Simulation summary

At the HSE06 hybrid DFT level, TlI$_{7}$ [#32] shows a calculated band gap of 1.3 eV.
At the r²SCAN+rVV10 level, diamminenickel(II) iodide [#44] shows a density of 3.90 g/cm³, an energy above competing phases of 14 meV/atom and a cohesive energy of 3.30 eV/atom.
According to DFT (PBE), GaMnLa$_{2}$O$_{6}$ [#14] has a density of 6.67 g/cm³, an energy above competing phases of 36 meV/atom and a cohesive energy of 5.99 eV/atom.
At the HSE06 hybrid DFT level, Cr$_{7}$In$_{2}$Fe$_{2}$S$_{16}$ [#160] shows a band gap by HSE06 of 1.04 eV.
According to DFT (PBE), Ag$_{2}$TeS$_{3}$ [#9] has a magnetic moment of 0.0 μB per atom.
According to DFT (PBE), AgCs$_{2}$Sb [#63] has a volume of 44 Å³ per atom.
According to PBEsol+DMFT at 600 K with U = 7.1 eV, TiCoLi$_{4}$O$_{6}$ [#10] (u: 7.1, double counting: following, kelvin: 600) has a magnetic ions' share of the states at the poorer edge of the gap by DMFT, taken as 0 if there is no gap or a wide band sets it of 74 %.
According to rev-vdW-DF2, HfSeBr$_{2}$ [#12] has a magnetic moment of 0.0 μB per atom.
According to r²SCAN+rVV10, Si$_{3}$B$_{18}$As$_{8}$S [#150] has a bulk modulus of 63 GPa.
At the r2SCAN meta-GGA level, RuIrP [F-43m] shows a volume of 14 Å³ per atom.
At the r2SCAN meta-GGA level, antifluorite dilithium selenide [#225] shows a density of 2.88 g/cm³, an energy above competing phases of -334 meV/atom and a cohesive energy of 3.33 eV/atom. Experiment gives it a density of 2.91 g/cm³ and a cohesive energy of 3.34 eV per atom (heats of formation).
According to r2SCAN meta-GGA, Mg$_{4}$H$_{29}$B$_{7}$ [#8] has a formation energy of -0.2 eV per atom.
At the DFT (PBE) level, Cu$_{3}$K$_{2}$CsAs$_{2}$ [#166] shows a magnetic moment of 0.0 μB per atom.
According to r²SCAN+rVV10, NaKSe [#129] has a calculated least direct gap of 2.69 eV.
At the DFT (PBE) level, NiLa$_{2}$BaO$_{5}$ [#140] shows a volume of 15 Å³ per atom.
At the r2SCAN meta-GGA level, Re2Ni3Si [P63/mmc] shows a formation energy of -0.3 eV per atom.
At the HSE06 hybrid DFT level, ZrO2 [C2/m] shows a calculated least direct gap of 6.30 eV. As measured, ZrO2 (monoclinic, P21/c) has a smallest direct gap of 5.3 eV (electron energy loss spectroscopy).
According to r2SCAN meta-GGA, Ni$_{2}$ThB$_{2}$C [#139] has a density of 9.26 g/cm³, a cohesive energy of 6.39 eV/atom and a states at Fermi level of 0.54 per eV per atom.
At the r²SCAN+rVV10 level, TlSbO$_{4}$ [#65] shows a shear modulus of 45 GPa and a Young's modulus of 122 GPa.
According to r²SCAN+rVV10, Ba2AgBi [Fm-3m] has a formation energy of -0.8 eV per atom.
At the r2SCAN meta-GGA level, AlScCu$_{2}$S$_{4}$ [#82] shows a density of 3.47 g/cm³, an energy above competing phases of 81 meV/atom and a cohesive energy of 4.55 eV/atom.
At the HSE06 hybrid DFT level, LiF [Fm-3m] shows a calculated band gap of 11.7 eV. Experimentally, it has a band gap of 13.6 eV (direct, at zone centre).
At the r2SCAN meta-GGA level, Pt$_{2}$RhSc [#123] shows a density of 14.51 g/cm³, an energy above competing phases of -21 meV/atom, a cohesive energy of 6.19 eV/atom and a states at Fermi level of 0.77 per eV per atom.
At the HSE06 hybrid DFT level, KIOF4 [P4/n] shows a calculated least direct gap of 7.03 eV.